Q: What does HSE06+D3 give for CrCl$_{2}$ (chromium dichloride) in C2/m?
A: The V/N is 22 Å^3/atom.
Experiment gives CrCl2 (Pnnm) a volume of 22.88 Å³/atom (diffraction).

Task: estimate the r2SCAN+rVV10 result for Al$_{2}$GeSe$_{4}$ in P1.
Answer: D$_{calc}$ 4.08 g/cm3, formation energy with respect to competing phases 90 meV per atom and cohesive energy (E$_{coh}$) 3.88 eV/atom